formula & symmetry & case & method & remark & highest Γ-point phonon frequency [1/cm] & experimental value \\
\hline
Na6OSe2 & No. 164 & - & PBEsol & without LO-TO splitting & 386 & - \\
MgZn2Hg2Te5 & No. 44 & - & HSE06 & without LO-TO splitting & 280 & - \\
Sn3Si4C3 & R3m & +3% biaxial strain in the (0001) plane, other dimensions held & PBEsol & without LO-TO splitting & 824 & - \\
AuFeO2 & R-3m & - & r2SCAN & without LO-TO splitting & 625 & - \\
La3YS6 & No. 156 & -0.5% (11-20) biaxial strain & r2SCAN & without LO-TO splitting & 293 & - \\
Cu2Hg2Sc2TeS5 & No. 1 & - & r2SCAN & without LO-TO splitting & 355 & - \\
SrZn2GaSn & Imm2 & - & HSE06 & without LO-TO splitting & 221 & - \\
La6BiS12 & No. 148 & - & MACE-MPA-0 (machine-learned potential) & without LO-TO splitting & 305 & - \\
barium zinc tungstate & No. 225 & +3.6% (110) biaxial strain & HSE06 & without LO-TO splitting & 804 & unstrained Ba2ZnWO6 (Fm-3m): highest zone-centre phonon 822 cm⁻¹ (powder, Raman) \\
Ir3Co & No. 221 & - & HSE12s & doubtful: a missing or small moment may come from starting with too little spin, or none; without LO-TO splitting & 207 & - \\
Ga4AlN2As3 & No. 160 & +0.5% (0001) biaxial strain & PET-OMat-S (machine-learned potential) & without LO-TO splitting & 662 & - \\
mercury(II) selenide & No. 62 & -2.25% (100) biaxial strain & rVV10 & without LO-TO splitting & 186 & unstrained HgSe (F-43m): highest zone-centre phonon 133 cm⁻¹ (90 K, Raman scattering) \\